Calculated properties

formula, space group, case, method, remark, result, expt.
cubic Mo2Al, "Fm-3m, no. 225", -, PBE, doubtful: it includes the strain energy of another functional's geometry, formation energy 0.86 eV/atom, -
trigonal lutetium fluoride, "P-3m1, no. 164", under biaxial strain of -1.2% in the (0001) plane, PBE, -, static dielectric constant 9.9, "unstrained LuF3 (Pnma): static permittivity 9.093 (along a, 295 K, polarized infrared reflectance)"
cubic Cs2PdI6, "Fm-3m, no. 225", uniaxial [110] strain of -1%, PBEsol, without LO-TO splitting, highest zone-center phonon 201 cm-1, -
tetragonal SrCa2F6, "I4/mmm, no. 139", -, PBE0, -, computed smallest direct gap 9.867 eV, -
Na3As-type rubidium antimonide, -, -, PET-MAD-S 1.6 (machine-learned potential), without LO-TO splitting, highest zone-center phonon 92 cm-1, -
trigonal GeHf3O8, "P3, no. 143", -, PBE, -, computed band gap 4.52 eV, -
cubic AgCu2Al, "F-43m, no. 216", -, PET-OMat-S (machine-learned potential), -, formation energy -0.06 eV/atom, -
Zn2SSe, Cm, -, HSE06@PBE, -, computed smallest direct gap 2.703 eV, -
WMoN2, P3m1, -2% biaxial strain in the (10-10) plane, PBE, -, "density of states within about 0.2 eV of the Fermi level 0.686 states/eV per atom; mean in-plane stress, positive in tension -7.226 GPa", -
MgZn3O4, Amm2, "+2.25% uniaxial strain along [001], other dimensions held", LDA, -, "energy relative to the unstrained cell 3.331 meV/atom; uniaxial stress, positive in tension 3.879 GPa", -
tetragonal Si2CGe, "P-4m2, no. 115", -, PBEsol, -, density of states within about 0.2 eV of the Fermi level 0.222 states/eV per atom; mean Fermi velocity 5.208 10⁵ m/s, -
orthorhombic Fe2CoNi, "Pmmm, no. 47", under biaxial strain of +1% in the (100) plane, MACE-MPA-0 (machine-learned potential), -, "energy relative to the unstrained cell 1.888 meV/atom; mean in-plane stress, positive in tension 2.628 GPa", -